formula, symmetry, system, theory, remark, result, experiment
monoclinic V2MoRuCN, #5, -, MVS, -, density of states N(E) averaged over approximately EF ± 0.4 eV 0.619 states/eV per atom, -
orthorhombic InAlPAs, #25, "(100) surface, 10.2-Å-thick slab", GGA-PBEsol, -, γ_surf 0.7 J/m2, -
KNbO3, Amm2, "neutral O interstitial, 30-atom cell", HSE, -, calculated widest DOS gap near the Fermi level EF 3.273 eV; calculated energy gap between occupied and unoccupied states 3.273 eV, -
monoclinic BaAgSbSe3, #11, "(010) surface, 8.5-Å-thick slab", HISS+SOC, -, ionization energy 5.0 eV, -
tetragonal Pd2Au2Bi, #127, "Ni_Au defect, site fraction 1/12", HSEsol, doubtful, M_tot per cell 0.992 μB; highest spin magnetic moment among all atomic sites 0.990 μB, -
monoclinic CdGa2SnO6, #15, -, MACE-MPA-0 (machine-learned potential), -, enthalpy of formation -1.8 eV/atom, -
Co2PtNi2, -, "(001) thin film, ~8 Å slab cut parallel to {110} of the tetragonal parent structure, with Pd occupying the outermost Co sites", DFT-LDA, -, density of states N(E) averaged over approximately EF ± 0.2 eV 1.249 states/eV per atom; spin polarisation of the electronic states near the Fermi level -46.74 %; highest spin magnetic moment among all atomic sites 1.740 μB, -
tetragonal Y2PdAg, #123, "(110) surface, 5.0-Å-thick slab", r²SCAN, -, calculated band gap 0.0 eV, -
monoclinic In3Ga5Se4S4, #6, -, PET-OMat-S+D3(BJ) (machine-learned potential), without LO-TO splitting, highest optical phonon frequency at Γ 331 cm-1, -
hexagonal Sr2NiCuSb2, #187, "Al_Ni defect, site fraction 1/4", PBEsol+DMFT, -, maximum PM-phase persistent d-shell moment 0.096 μB; max. d-shell μ_inst 0.896 μB, -
cubic calcium fluoride (CaF2), #225, -, B1WC, -, calculated widest DOS gap near the Fermi level EF 9.085 eV; calculated energy gap between occupied and unoccupied states 9.085 eV, band gap = 12.0 eV (298 K)
orthorhombic ScPtGe, #62, "Pd_Pt defect, site fraction 1/8", PET-OMat-S (machine-learned potential), -, substitution energy E_sub 0.5 eV, -
La3RuSn, -, "(010) film, about 7 Å thick (on the ordered crystal's own axes)", GGA-PBEsol, -, work function Φ 2.3 eV, -
Rh3Co4, R3m, "(11-20) surface, 6.5 Å film", GGA-PBEsol, -, total magnetic moment per atom 1.2 μB per atom, -
rhombohedral tantalum(IV) sulfide (TaS2), #166, -, optB86b-vdW, -, density of states N(E) averaged over approximately EF ± 0.4 eV 0.473 states/eV per atom, -
LaSc2Ga2, I4/mmm, "(100) surface, 4.4 Å film", HSE, -, calculated band gap 0.0 eV, -
orthorhombic Y6Bi2SbO6, #69, -, MS0, -, density of states N(E) averaged over approximately EF ± 0.4 eV 0.134 states/eV per atom, -
trigonal InAuCuBi, #156, "(11-20) surface, 8.7-Å-thick slab", r²SCAN, -, work function Φ 4.4 eV, -
A15 Nb3Si, Pm-3n, "Re substituting for Nb, 1 in 24", SCAN+rVV10, -, substitution energy E_sub -0.4 eV, -
MgCd2ZnO4, C2/m, "In substituting for Cd, 1 in 8", HSE, -, calculated widest DOS gap near the Fermi level EF 1.761 eV; calculated energy gap between occupied and unoccupied states 0.000 eV, -
orthorhombic Ti3NbGe8, #21, "neutral V_Ge defect (next to 5 Ge, 1 Nb and 4 Ti), supercell of 24 atoms", r²SCAN, -, density of states N(E) averaged over approximately EF ± 0.4 eV 0.439 states/eV per atom, -
tetragonal Ba4CaF10, #87, -, PET-MAD-S 1.6 (machine-learned potential), -, "c44 26.73 GPa; Poisson's ratio νH in the Hill approximation 0.314; speed of sound (longitudinal, polycrystalline) 4.616 km s⁻¹; polycrystalline transverse sound velocity 2.402 km s⁻¹; Debye temperature ΘD from the average sound velocity 303.1 K", -
trigonal MgLaNi2P2, #164, "(11-20) surface, 5.9-Å-thick slab", PBEsol+DMFT, -, maximum PM-phase persistent d-shell moment 0.090 μB; max. d-shell μ_inst 0.972 μB; quasiparticle mass enhancement 1.235, -
rhombohedral Y4RuCu2Zn, #166, "(11-20) surface, 7.3-Å-thick slab", HSE, -, calculated band gap 0.0 eV, -
monoclinic V9W, #11, "(100) surface, 14.0-Å-thick slab", HSE, -, density of states N(E) averaged over approximately EF ± 0.2 eV 0.921 states/eV per atom, -
trigonal RbCoBiCl6, #149, "(11-20) surface, 6.7-Å-thick slab", r²SCAN, -, ionization energy 6.5 eV, -
cubic TaRu2Fe, #225, "(110) surface, 6.5-Å-thick slab", PBEsol+SOC, -, work function Φ 4.8 eV, -
tetragonal AgCd2GaSe4, #121, "(100) surface, 15.0-Å-thick slab", HISS, -, calculated smallest direct gap 2.067 eV, "bulk AgCd2GaSe4 (Pmn21): band gap = 1.7 eV (293 K, optical absorption edge)"
tetragonal VCr2, #139, "(001) surface, 12.9-Å-thick slab", DFT-LDA, -, work function Φ 4.0 eV, -
Ba2IrBiO6, P-1, -, MACE-MPA-0 (machine-learned potential), -, enthalpy of formation -1.9 eV/atom, -
TiMo7N8, P-6m2, -, r²SCAN+rVV10, -, density of states N(E) averaged over approximately EF ± 0.4 eV 0.394 states/eV per atom, -
monoclinic Ru2IrCo2, #8, -, HSE, -, calculated band gap 0.0 eV, -